ordered Sc₀.₅Al₀.₅N (P4/mmm, tetragonal), +2% biaxial strain in the (001) plane by r2SCAN0 -> calculated electronic band gap 2.95 eV
Sr₂MnFeO₆ (Fm3̄m, cubic) by DFT (PBE) -> calculated electronic band gap 0.00 eV
GaAl3N4 (P-43m) by PBEsol0 -> calculated electronic band gap 5.30 eV [expt.: Al0.75Ga0.25N (alloy, wurtzite, P63mc): band gap = 5.25 eV (film, 300 K, deep-UV photoluminescence)]
RbNaPb₂Cl₆ (P4/mmm, tetragonal), at 6 GPa by PBE+D3 -> calculated electronic band gap 1.62 eV